ZrSnO₄ [P2/c] was studied in HSEsol, where its theoretical least direct gap equals 5.53 eV, its density equals 6.38 g/cm³ and its energy above competing phases equals 46 meV/atom. Within PBE0, YVO₃ [Pnma] is found to have a theoretical least direct gap of 3.19 eV, a density of 5.57 g/cm³ and an energy above competing phases of -32 meV/atom. Experimentally, it has a band gap of 1.7 eV (perovskite, single crystal, RIXS at O K edge). Ba₂LaNbO₆ [C2/m] was studied in hybrid DFT (HSE06), where its theoretical least direct gap equals 4.67 eV and its theoretical band gap with spin-orbit coupling equals 4.58 eV. InSiS₃ [P3̄1m] was studied in hybrid DFT (HSE06), where its theoretical least direct gap equals 2.86 eV. Within hybrid DFT (HSE06), La₅B₄N₉ [Pbcm] is found to have a theoretical least direct gap of 2.20 eV and a theoretical band gap with spin-orbit coupling of 2.20 eV. Within hybrid DFT (HSE06), BaCdF₄ [I4₁/amd] is found to have a theoretical least direct gap of 6.48 eV. barium monoferrite (BaFe₂S₄) was studied in hybrid DFT (HSE06), where its theoretical least direct gap equals 2.66 eV. Within HSE06+D3, SnGeO3 [R-3] is found to have a theoretical least direct gap of 3.86 eV, a theoretical band gap with spin-orbit coupling of 2.60 eV, a density of 5.60 g/cm³ and an energy above competing phases of 20 meV/atom. CsMnH3 [P63/mmc] was studied in hybrid DFT (HSE06), where its theoretical least direct gap equals 2.68 eV and its theoretical band gap with spin-orbit coupling equals 2.64 eV. HgGa₄As₄Se [R3m] was studied in hybrid DFT (HSE06), where its theoretical least direct gap equals 0.99 eV. Within hybrid DFT (HSE06), ZnIn₂TeS₃ [P2/m] is found to have a theoretical least direct gap of 1.65 eV. Within r2SCANh, BaZn₂O₃ [Immm] is found to have a theoretical least direct gap of 3.53 eV, a density of 6.63 g/cm³ and an energy above competing phases of 23 meV/atom. Cu2CdSnTe3S [Cm] was studied in hybrid DFT (HSE06), where its theoretical least direct gap equals 0.69 eV. KLiS [P4/nmm] was studied in hybrid DFT (HSE06), where its theoretical least direct gap equals 4.30 eV. HgGa₄Sb₄Te [R3m] was studied in hybrid DFT (HSE06), where its theoretical least direct gap equals 0.45 eV, its density equals 6.04 g/cm³ and its energy above competing phases equals 7 meV/atom. Within hybrid DFT (HSE06), Ca₄Sb₂O₉ [P3̄c1] is found to have a theoretical least direct gap of 4.94 eV.